First-principles data

[PET-MAD-S 1.6 (machine-learned potential)] trigonal Ga₄N₃Sb (space group P3m1, trigonal): average volume per atom = 15 Å3/atom
[HSE06] tetragonal Y₆PdPtAg₄ (space group I4/mmm, tetragonal): average volume per atom = 23 Å3/atom
[rVV10] trigonal HgSiTe (space group P3m1, trigonal): average volume per atom = 28 Å3/atom
[CHGNet 0.3.0 (machine-learned potential)] tetragonal Cs₂MoOBr₅ (space group I4mm, tetragonal): average volume per atom = 37 Å3/atom
[HSE06] BaSiN2 (space group I-42d): average volume per atom = 14 Å3/atom; vs observed: BaSiN2 (Cmce): volume 15.09 Å³/atom (150 K, diffraction)
[HSE06+D3(BJ)] Pd5SnSe2 (space group I4/mmm), +3% biaxial strain in the (001) plane: average volume per atom = 17 Å3/atom
[PBEsol] rhombohedral ZnInPS (space group R3m, rhombohedral): average volume per atom = 23 Å3/atom
[LDA] L12 HfPt₃ (space group Pm3̄m, cubic), (001) plane strained biaxially by -1.5%: average volume per atom = 15 Å3/atom; vs observed: unstrained HfPt3 (P63/mmc): volume 15.83 Å³/atom (diffraction)
[LDA] CoSb3 (space group Im-3), at 1.5 GPa: average volume per atom = 22 Å3/atom; vs observed: CoSb3 (Im-3) at ambient pressure: volume 23.69 Å³/atom (diffraction)
[HSE06] CaSn4 (space group I4/mmm): average volume per atom = 31 Å3/atom
[r2SCAN] Mg4SSe3 (space group Pm-3m), at 6 GPa: average volume per atom = 18 Å3/atom
[r2SCAN] beta-beryllium oxide: average volume per atom = 7 Å3/atom; vs observed: volume 6.97 Å³/atom (diffraction)
[SOGGA] tetragonal W₃Mo₃Rh₂ (space group P4̄m2, tetragonal): average volume per atom = 15 Å3/atom
[r2SCAN+D4] delafossite silver aluminate (space group R3̄m, rhombohedral), (101̄0) plane strained biaxially by +2.4%: average volume per atom = 11 Å3/atom; vs observed: unstrained AgAlO2 (P63/mmc): volume 11.09 Å³/atom (diffraction)
[WC] tetragonal ScV₂Al₄ (space group I4/mmm, tetragonal): average volume per atom = 16 Å3/atom
[r2SCAN+SOC] ZrMo3CN3 (space group P3m1): average volume per atom = 11 Å3/atom